Calculated properties

orthorhombic Hf3SiO8 (Immm), ε_biax = -2.25% in the (100) plane, all other strains zero by DFT (r2SCAN) -> electron band mass 1.03 m_e
tetragonal Hf2GeTiO8 (P-4m2), fixed Hf2ZrTiO8 cell by DFT (PBEsol) -> mean nearest-neighbor separation 1.984 Å, average nearest-neighbor distance at the 4-coordinate Ge site 1.966 Å
monoclinic Ge4SSe3 (Pm) by rev-vdW-DF2 -> average volume per atom 23 A^3/atom
tetragonal B2Te5 (I4/m) by DFT (PBEsol) -> ρ 6.154 g cm⁻³, mean nearest-neighbor separation 2.382 Å, cell parameter a 7.647 Å, c 6.088 Å, average nearest-neighbor distance at the 4-coordinate B site 2.276 Å
rhombohedral Al2PAs (R3m), ε_biax = +2% in the (0001) plane, all other strains zero by DFT (PBEsol) (remark: without LO-TO splitting) -> highest optical phonon frequency at Γ 402 cm^-1
orthorhombic sodium chromium tin oxide (NaCrSnO4) (Imma) by DFT (r2SCAN) -> maximum local spin moment 2.930 μB
rutile ZnF2 (P42/mnm), +3% uniaxial strain along [001] by GW (G0W0 from PBE) -> calculated energy band gap 6.7 eV [experiment: unstrained ZnF2 (P42/mnm): band gap = 7.0 eV]
alpha-tungsten by DFT (PBE) -> average volume per atom 16 A^3/atom [experiment: volume = 15.85 Å³/atom (298 K, diffraction)]
tetragonal TlSbGe2N4 (I-4) by PET-MAD-S 1.6 (machine-learned potential) -> average volume per atom 15 A^3/atom
orthorhombic Ta2O5 (tantalum(V) oxide) (Pbam) by revPBE -> calculated lowest direct bandgap 2.748 eV [experiment: Ta2O5 (Amm2): band gap = 4.0 eV (powder, diffuse reflectance)]
orthorhombic NbSi2O6 (C222) by SevenNet-l3i5 (machine-learned potential) (remark: without LO-TO splitting) -> highest optical phonon frequency at Γ 1098 cm^-1
WSSe, 2D sheet by SCAN (remark: without LO-TO splitting) -> highest optical phonon frequency at Γ 424 cm^-1